Computed values

In the lab, Y2Ti2O7 (Fd-3m) shows a = 10.09 Å (pyrochlore, X-ray diffraction). DFT (PBEsol) predicts that pyrochlore yttrium dititanate has a lattice constant a of 10.048 Å. When CsI (Pm-3m) is measured, the band gap is 6.1 eV (300 K, Tl-activated scintillator). B3LYP predicts that CsCl-type CsI (Pm-3m) (on the r2SCAN+rVV10 structure) has a calculated least direct gap of 5.45 eV. Measurements on NbN (Fm-3m) find a bulk modulus of 319 GPa (on a polycrystal). SCAN predicts that delta-niobium mononitride has a bulk modulus of 327 GPa. r2SCAN+rVV10 predicts that perovskite sodium trifluoromanganate has an isotropic shear modulus of 28.5 GPa, an isotropic Young's modulus of 75.3 GPa, an isotropic Poisson's ratio of 0.320, an elastic constant C11 of 131 GPa, an elastic constant C12 of 47.0 GPa and an elastic constant C13 of 58.9 GPa.